First-principles data

crystal	symmetry	system	functional	remark	result	experimental value
ordered Hf0.5Zr0.25Ti0.25O2	C222	biaxial ε_∥ = +3.6%, (001) plane	HSE06+D3(BJ)-ATM	-	theoretical band gap 4.57 eV	-
HfTi2SiO8	Pmmm	-	LAK	-	volume 10.6 Å³/atom	-
ordered Ba0.5Ca0.5Zr0.5Ti0.5O3	F-43m	in the BaPbZrTiO6 lattice	PBEsol+U	-	theoretical band gap 2.59 eV	-
Ru3Al4	Cm	in the Co3Al4 lattice	GGA-PBE	-	density of states within about 0.2 eV of the Fermi level 0.516 states/eV per atom	-
Fe2CoPtNi4	Pmm2	+4.5% uniaxial strain along [010], other dimensions held	GGA-PBEsol	-	mean distance to the nearest neighbour 2.471 Å; shortest distance from Pt to its first shell of neighbours 2.557 Å; longest distance from Pt to its first shell of neighbours 2.620 Å	-
CoAl2	P-3m1	-	GGA-PBEsol	-	lowest optical phonon at the zone centre (negative if imaginary) 173.7 cm⁻¹	-
Na2SrPbS4	I-42m	-	r²SCAN	-	density 3.743 g/cm³; mean distance to the nearest neighbour 2.628 Å; lattice constant a 7.357 Å; lattice constant c 7.689 Å; mean distance from the Pb site to its 4 nearest neighbours 2.497 Å	-
YB6 (yttrium hexaboride)	Pm-3m	-	GGA-PBE	-	density of states within about 0.2 eV of the Fermi level 0.121 states/eV per atom; shear modulus (Hill average) 78.65 GPa; Young's modulus (Hill average) 204.5 GPa; elastic constant C11 455.1 GPa; elastic constant C12 28.38 GPa; elastic constant C44 34.17 GPa	Young's modulus = 383 GPa
Hf3Zr5N8	P-6m2	P-6m2 order with 38% unlike pairs	r²SCAN	-	density 9.660 g/cm³; mean distance to the nearest neighbour 2.274 Å; lattice constant a 3.167 Å; lattice constant c 21.85 Å	-
ordered GeS0.5Se1.5	C2	-0.8% uniaxial strain parallel to [001]	GGA-PBE	-	volume 28.5 Å³/atom	-
CuPt-ordered Ga0.5Al0.5As	-	1 GPa	r²SCAN	-	volume 22.5 Å³/atom	-
ordered NaTa0.5Nb0.5O3	P4/m	-	MACE-MPA-0 (machine-learned potential)	-	elastic constant C44 80.42 GPa; Poisson's ratio (Hill average) 0.196; longitudinal speed of sound in a polycrystal 6.905 km/s; transverse speed of sound in a polycrystal 4.246 km/s; elastic Debye temperature 603.1 K	-
ordered Hf0.5Ti0.5Mo	P2/m	4.5 GPa	BLYP	-	density of states within about 0.2 eV of the Fermi level 1.090 states/eV per atom	-
8H-zinc monosulfide	-	biaxial ε_∥ = -1.2%, (0001) plane	Stillinger-Weber (force field)	-	volume 19.6 Å³/atom	unstrained ZnS (8-layer polytype, P63mc): volume = 19.71 Å³/atom (diffraction)
ordered CdS0.4Se0.2Te0.4	I-4m2	+2.4% uniaxial deformation along [001], cell otherwise fixed	Stillinger-Weber (force field)	-	energy relative to the unstrained cell 4.155 meV/atom; uniaxial stress, positive in tension 1.898 GPa	-
Pb3SSe2	C2/m	biaxial ε_∥ = +2.4%, (001) plane	HSEsol	-	theoretical band gap 0.54 eV	-
ordered In0.25Ga0.75N	Amm2	-	GGA-PBE	-	density 6.161 g/cm³; mean distance to the nearest neighbour 1.991 Å; lattice constant a 3.300 Å; lattice constant b 6.618 Å; lattice constant c 9.378 Å; mean distance from the N site to its 4 nearest neighbours 2.028 Å	-
WRu2	Fd-3m	-	PET-OMAD-S (machine-learned potential)	-	energy of formation 0.37 eV/atom	-
Al4SbPAs2	Pm	-2% biaxial strain in the (001) plane	GGA-PBEsol	-	volume 23.1 Å³/atom	-
ordered Sn0.75Si0.25O2	Cmmm	+3% uniaxial strain parallel to [001]	PW91	doubtful: the gap is so narrow that the bands may be inverted	hole mass (harmonic mean over directions) 1.677 m_e	-
ordered Rb2Zn0.5Hg0.5Cl4	Pm	-	SevenNet-l3i5 (machine-learned potential)	-	energy of formation -1.57 eV/atom	-
As	-	sheet	DFT-LDA	-	lattice constant a 3.719 Å; lattice constant b 4.262 Å; mean distance to the nearest neighbour 2.444 Å; height between the outermost atoms 2.399 Å; shortest distance from As to its first shell of neighbours 2.444 Å; longest distance from As to its first shell of neighbours 2.496 Å	-
Fe2GeS4 (iron thiogermanate)	Fd-3m	biaxial ε_∥ = -1.6%, (001) plane	PET-OMat-S (machine-learned potential)	-	energy relative to the unstrained cell 5.159 meV/atom; mean in-plane stress, positive in tension -3.023 GPa	-
ordered HfSn0.5Si0.5O4	I-4m2	biaxial ε_∥ = +2%, (001) plane	r²SCAN	-	energy relative to the unstrained cell 10.10 meV/atom; mean in-plane stress, positive in tension 6.914 GPa	-
cubic PbTiO3	Pm-3m	started as Pm-3m	GGA-PBE	-	energy of formation -2.31 eV/atom	PbTiO3 (tetragonal, P4mm): formation enthalpy = -1145.2 kJ/mol (298 K)
AuMnS2	R-3m	-	PET-OMat-S (machine-learned potential)	-	bulk modulus 85 GPa	-
BN (boron nitride)	F-43m	1.5 GPa	r²SCAN+D3(BJ)	-	mean electronic relative permittivity 4.443; long-wavelength refractive index (mean over directions) 2.108; birefringence (extraordinary less ordinary index) 0.000	BN (cubic, F-43m) at ambient pressure: electronic permittivity = 4.5 (300 K), refractive index = 2.12; BN (hexagonal layered (hBN), P63/mmc) at ambient pressure: size of the birefringence = 0.9 (single crystal, at 250 nm, optically negative, imaging spectroscopic ellipsometry)
MoReB2	I41md	-	GGA-PBE	-	volume 10.3 Å³/atom	-
Li3Ag	Fm-3m	-	revTPSS	-	density of states within about 0.2 eV of the Fermi level 0.383 states/eV per atom; mean Fermi velocity 7.435 10⁵ m/s	-
AuInS2	P3m1	-	MACE-MPA-0 (machine-learned potential)	-	elastic constant C44 2.50 GPa	-
Ni2AlSb	Pmn21	-	GGA-PBE	-	volume 15.0 Å³/atom	-
MoIrGe2	P21	-	r²SCAN	-	volume 15.2 Å³/atom	-